DFT results

r2SCAN with spin-orbit coupling run on InZrS3Cl [P21/m] finished: r²SCAN spin-splitting energy ΔE at the VBM = 0.000 meV, r2SCAN Rashba coefficient αR at the valence band maximum = 0.00 eV Å, CB-edge spin splitting Δc from r2SCAN = 0.000 meV, Rashba coupling strength αR at the bottom of the conduction band in r2SCAN = 0.00 eV Å, r2SCAN VBM valley splitting = 0.000 meV
r2SCAN, averaged at 300 K run on BeN₂Si [Pmc2₁, orthorhombic] finished: average hole effective mass = 1.72 mₑ
optB86b-vdW run on A7 Sb finished: volume per atom = 31.0 Å³/atom [lab value: volume = 29.96 Å³/atom (4 K, diffraction)]
r2SCAN+rVV10 run on ordered K₂Cd₀.₅Zn₀.₅Pb [C2/m, monoclinic] finished: volume per atom = 36.4 Å³/atom
HSE run on AlBaHSi [P3m1, trigonal] finished: calculated Eg = 1.20 eV
r2SCAN+rVV10 run on ClSbSe₂Sn [R3m, rhombohedral] finished: volume per atom = 27.8 Å³/atom
r2SCAN+rVV10 run on orthorhombic Pb3O4 [Pbam] finished: ρ = 8.99 g cm⁻³, energy relative to competing phases = -12 meV/atom, atomization energy per atom = 4.16 eV/atom [lab value: Pb3O4 (P42/mbc): density = 9.05 g/cm³ (powder); Pb3O4 (tetragonal, P42/mbc): cohesive energy = 3.3927 eV per atom (0 K)]
GGA-PBEsol run on AuBaO₆Pb₂ [Cmmm, orthorhombic] finished: net magnetic moment μ = 0.00 μB/atom